Within hybrid DFT (HSE06), Ru3Si (Fm-3m) is found to have a calculated Eg of 0.00 eV. Within HISS, CrB-type VB (uniaxially strained by -0.8% along [010]) is found to have a lowest Γ-point phonon frequency excluding acoustic modes (imaginary reported as negative) of 250.9 cm^-1. Ir2RhPt (I-4m2) was studied in PBEsol+DMFT, where its highest long-lived on-site d-electron moment in the paramagnetic (PM) phase equals 0.111 Bohr magnetons, its largest instantaneous d-shell magnetic moment equals 1.280 Bohr magnetons and its mass enhancement factor equals 1.057. ZnMg3Se3Te (Cm) was studied in DFT-PBEsol, where its bulk modulus K equals 47 GPa. Within DFT (LDA), Sb2S2Te (R3m) (remark: without LO-TO splitting) is found to have a highest-frequency Γ mode without LO–TO splitting of 246 cm^-1. LiInS2 (Pmn21) was studied in DFT-PBEsol, where its bulk modulus K equals 35 GPa. Ti3N4 (Pnma) was studied in DFT (r2SCAN), where its formation energy from the elements equals -1.59 eV/atom. Ti2LiC (Cm) was studied in PET-OMat-S (machine-learned potential), where its mean atomic volume equals 15.3 Å^3/atom. Pt4SnS3Se7 (P3m1) was studied in rVV10, where its lowest Γ-point phonon frequency excluding acoustic modes (imaginary reported as negative) equals 17.76 cm^-1. TiGaSb (P4/nmm) was studied in DFT (r2SCAN), where its electrical resistivity at 300 K equals 65.0 μΩ cm. A15 V3Au (Pm-3n) (+0.8% biaxial strain in the (110) plane) was studied in DFT (r2SCAN) (remark: without LO-TO splitting), where its highest-frequency Γ mode without LO–TO splitting equals 240 cm^-1. RbGeH2 (C2) was studied in DFT (r2SCAN), where its formation energy from the elements equals -0.20 eV/atom. Ga6PAs4Sb (P3m1) was studied in HISS, where its calculated smallest direct gap equals 0.743 eV. ScLi2O2F (P-3m1) was studied in DFT-PBEsol, where its static dielectric constant equals 18.8. Within r²SCAN+SOC, cubic antiperovskite Mg3NP is found to have a formation energy from the elements of -0.88 eV/atom. Experimentally, BaSiF6 (R-3m) has a volume of 13.08 Å³/atom (diffraction). Within SevenNet-l3i5 (machine-learned potential), BaSiF6 (R-3m) is found to have a mean atomic volume of 13.8 Å^3/atom. Within DFT-PBEsol, Nb4WTa (Cmmm) is found to have a lowest Γ-point phonon frequency excluding acoustic modes (imaginary reported as negative) of 129.7 cm^-1. AgHfPO5 (C2/c) was studied in DFT-PBEsol, where its mean clamped-ion dielectric constant equals 3.854 and its orientationally averaged refractive index in the long-wavelength limit equals 1.963. Within optB88-vdW, Cs4H4TeSSe2 (Cm) (remark: doubtful: it relaxed to a cell whose proportions differ from the given one's by over 8%) is found to have a mean atomic volume of 33.7 Å^3/atom. Within hybrid DFT (HSE06), Cd2Ru (P4/mmm) (lattice fixed to that of RuIn2) (remark: without LO-TO splitting) is found to have a highest-frequency Γ mode without LO–TO splitting of 232 cm^-1. Within DFT (r2SCAN), HfCu2Ba2Se4S (Cm) is found to have an average S nearest-neighbor distance of 2.273 Å and an average Se nearest-neighbor distance of 2.427 Å. Hg3Zn3La2Si2 (C2) was studied in DFT (r2SCAN), where its mass density equals 8.933 g/cm3, its mean NN distance equals 2.658 Å, its lattice constant a equals 6.172 Å, its lattice parameter b equals 11.00 Å, its lattice constant c equals 6.198 Å and its lattice angle β of the conventional cell equals 90.30 degrees. ordered Na0.5K0.5F (R-3m) was studied in hybrid DFT (HSE06), where its formation energy from the elements equals -2.78 eV/atom. Within HISS, V3S3SeTe2 (Cm) is found to have a total magnetic moment per atom of 0.33 μB per atom.